Computed values

[GGA-PBEsol] alpha-Si3N4 (space group P31c), +1.5% biaxial strain in the (0001) plane, other dimensions held: average nearest-neighbor distance = 1.746 Å, shortest center-to-vertex distance in the N coordination polyhedron = 1.740 Å, longest N bond length in the first coordination shell = 1.766 Å
[Vashishta (force field)] 4H-SiC, started as P63mc: volume per atom = 10.3 Å^3/atom; vs experiment: SiC (24-layer polytype, R3m): volume = 10.37 Å³/atom (diffraction)
[GGA-PBEsol] trigonal BaSi2 (space group P-3m1), -4.5% biaxial strain in the (0001) plane: density of states N(E) averaged over approximately EF ± 0.2 eV = 0.290 states/eV per atom, ⟨vF⟩ = 5.575 10⁵ m/s
[PET-OMat-S (machine-learned potential)] cubic AlNi2Ti (space group Fm-3m): longitudinal sound speed in the polycrystalline material = 6.256 km/s, transverse sound velocity vt of the polycrystalline aggregate = 3.123 km/s, θD from the mean sound velocity = 446.6 K; vs experiment: Debye temperature = 411 K (calorimetric, low-temperature specific heat)
[r²SCAN] rhombohedral AlFeO3 (space group R32), at 4 GPa: largest local magnetic moment (spin contribution) = 3.771 μ_B
[r²SCAN] rhombohedral Fe3Y (space group R-3m), +0.75% uniaxial strain along [0001]: volume per atom = 15.9 Å^3/atom
[PET-OMat-S+D3(BJ) (machine-learned potential)] tetragonal GaIn2As3 (space group I-4m2): volume per atom = 26.6 Å^3/atom
[PET-OMAD-S (machine-learned potential)] trigonal Sn6CuTi10 (space group P-31m): volume per atom = 17.9 Å^3/atom
[r²SCAN] monoclinic ordered Ge0.75Si0.25O2 (space group C2/m): lattice constant a = 8.695 Å, cell length b = 5.656 Å, cell length c = 4.363 Å, mass density = 5.788 g/cm³, average nearest-neighbor distance = 1.823 Å, conventional unit cell angle β = 90.18 degrees
[PET-OMAD-S (machine-learned potential)] alpha-Sn, +1.6% uniaxial strain along [001], other dimensions held: strain energy per atom = 1.654 meV/atom, uniaxial stress σ (positive in tension) = 0.911 GPa
[GGA-PBE] trigonal ordered In0.5Ga0.25Al0.25O (space group P-3m1): lattice constant a = 2.984 Å, cell length c = 13.15 Å, mass density = 6.394 g/cm³, average nearest-neighbor distance = 2.064 Å
[rev-vdW-DF2] monoclinic PbSnBr4 (space group P2/m): calculated band gap = 1.93 eV
[PBE+rVV10L] orthorhombic PtCoFe2 (space group Pmm2), +0.8% biaxial strain in the (001) plane: density of states N(E) averaged over approximately EF ± 0.4 eV = 0.722 states/eV per atom, spin polarisation of the electronic states near the Fermi level = -52.71 %, largest local magnetic moment (spin contribution) = 2.874 μ_B
[GGA-PBE] orthorhombic VWO4 (space group Cmmm): volume per atom = 10.9 Å^3/atom
[GGA-PBE] triclinic CdRbGeAs2 (space group P-1), -3.6% uniaxial strain along [100], other dimensions held (remark: doubtful): hole conductivity effective mass (directional harmonic mean) = 0.784 mₑ
[GGA-PBEsol] orthorhombic ordered Nb0.5Ta2.5ZrSi2 (space group Cmm2): calculated band gap = 0.00 eV
[GGA-PBE] trigonal YLaO3 (space group P3m1): calculated minimum vertical band gap = 3.983 eV
[PET-OMat-S (machine-learned potential)] cubic Co2NiS4 (space group Fd-3m), +1.5% uniaxial strain along [001]: volume per atom = 14.6 Å^3/atom
[DFT-LDA] trigonal GeBiSb3Te7 (space group P3m1) (remark: doubtful: it includes the strain energy of another functional's geometry): ΔHf = -0.11 eV per atom
[GGA-PBEsol] Ti5Al2C3 (space group R-3m): density of states N(E) averaged over approximately EF ± 0.2 eV = 0.314 states/eV per atom
[SevenNet-l3i5 (machine-learned potential)] rhombohedral ordered LiTa0.5Nb0.5O3 (space group R3): volume per atom = 11.0 Å^3/atom
[WC] orthorhombic MoHfP2 (space group Imm2), -3.6% uniaxial strain along [100]: total DOS at the Fermi energy = 0.174 states/eV per atom, ⟨vF⟩ = 3.223 10⁵ m/s
[SevenNet-0 (machine-learned potential)] monoclinic ordered PtNiSi0.5Ge1.5 (space group Pm), +1.5% biaxial strain in the (010) plane: strain energy per atom = 1.307 meV/atom, average in-plane normal stress (+ tensile, − compressive) = 0.956 GPa
[DFT-LDA] monoclinic MnBr2 (space group C2/m): largest local magnetic moment (spin contribution) = 4.233 μ_B; vs experiment: MnBr2 (trigonal, P-3m1): ordered moment = 5 μB (for Mn, 1.35 K)